Computed values

| compound | space group | method | remark | result | lab value |
|---|---|---|---|---|---|
| MnO4W | #13 | PBE+D3 | D3 may have made this false | electronic permittivity 8.52 | electronic permittivity = 5.48 (monoclinic wolframite-type, single crystal, along b, 10 K, polarized infrared reflectivity) |
| C15 Al2La | - | r²SCAN | - | isotropic shear modulus 48.4 GPa; isotropic Young's modulus 118 GPa; isotropic Poisson's ratio 0.219; elastic constant C11 147 GPa; elastic constant C12 31.6 GPa; elastic constant C13 31.6 GPa | C11 = 144 GPa |
| fluorite CdF2 | - | vdW-DF3-opt2 | - | bulk modulus 105 GPa | bulk modulus = 105.4 GPa (fluorite, 295 K, adiabatic, ultrasonic pulse) |
| perovskite KNiF3 | Pm-3m | optB88-vdW | - | formation energy -2.42 eV per atom | - |
| mullite-type BiMn2O5 | - | BLYP | - | formation energy -1.68 eV per atom | - |
| cubic BAs | F-43m | r2SCAN+rVV10 | without LO-TO splitting | highest zone-center phonon frequency 701 cm⁻¹ | highest zone-centre phonon = 698 cm⁻¹ (zinc blende, single crystal, 294 K, Raman spectroscopy) |
| KH3Se2O6 | Pbcn | BEEF-vdW | - | calculated band gap 4.69 eV | optical gap = 4.9 eV (single crystal, 298 K, approximate value, optical absorption edge) |
| CaO | - | LAK | - | formation energy -3.21 eV per atom | formation enthalpy = -635.09 kJ/mol (lime, 298 K, calorimetry) |